DFT results

* K2PdTe2 (Immm): HSE06 calculated bandgap 0.9 eV
* potassium sodium bismuth fluoride KNa2BiF6 (R3): r²SCAN calculated bandgap 5.3 eV
* YCd2In intermetallic (Fm-3m): PBEsol calculated bandgap 0.0 eV
* aluminum antimonate (I41md): HSE06 calculated bandgap 3.5 eV
* sodium lithium niobium sulfide Na2LiNbS4 (I-4): HSE06 calculated bandgap 3.3 eV
* Cs2 I5 N1 O1 Os1 (I4mm): HSE06 calculated bandgap 2.5 eV
* α-copper gallium oxide: an optimally tuned hybrid with spin-orbit coupling calculated bandgap 2.9 eV [measured: band gap = 2.55 eV (powder, optical absorption)]
* rock-salt LaAs (Fm-3m): r²SCAN calculated bandgap 0.1 eV
* barium lead tungsten oxide BaPbW2O8 (I-4): HSE06 with spin-orbit coupling calculated bandgap 4.6 eV
* Li3PdTl2 intermetallic (P4/mmm): r²SCAN calculated bandgap 0.0 eV
* O6 Sb1 Sc1 Sr2 (P21/c): G0W0 with spin-orbit coupling calculated bandgap 6.6 eV
* calcium tin nitride CaSnN2 (R-3m): HSE06 calculated bandgap 2.8 eV [measured: band gap = 2.3 eV (UV-vis diffuse reflectance)]
* L21 ScAu2Al: r²SCAN calculated bandgap 0.0 eV [measured: band gap = 0 eV (a metal, no gap)]
* Ta3SeBr7 (P3m1): HSE06 calculated bandgap 1.5 eV
* ordered Mg0.25Cd0.75Se (P-43m), start: r²SCAN: GW (G0W0 from r2SCAN) calculated bandgap 2.3 eV
* Ag1 Br6 K2 P1 (R-3): HSE06 calculated bandgap 1.5 eV
* Ag1 Ba1 Br1 Te1 (P4/nmm): HSE06 calculated bandgap 1.6 eV
* Sn2SeBr2 (C2/m): r2SCAN+rVV10 calculated bandgap 1.2 eV
* Ge1 P2 S6 Sr1 (P21): HSE06 calculated bandgap 3.2 eV
* lithium tetrafluoroaurate (C2/m): HSE06 calculated bandgap 4.2 eV
* tungsten(VI) oxide (R3c): HSE06 calculated bandgap 3.5 eV [measured: WO3 (P21/c): band gap = 2.8 eV (approximate)]
* potassium hexafluoroarsenate (R3m): r2SCAN+rVV10 calculated bandgap 6.6 eV
* B1 Cu1 S2 (I-42d): HSE06 calculated bandgap 2.8 eV [measured: band gap = 3.61 eV (powder, UV-Vis diffuse reflectance)]
* C1 N1 Nb2 (R-3m): r²SCAN calculated bandgap 0.0 eV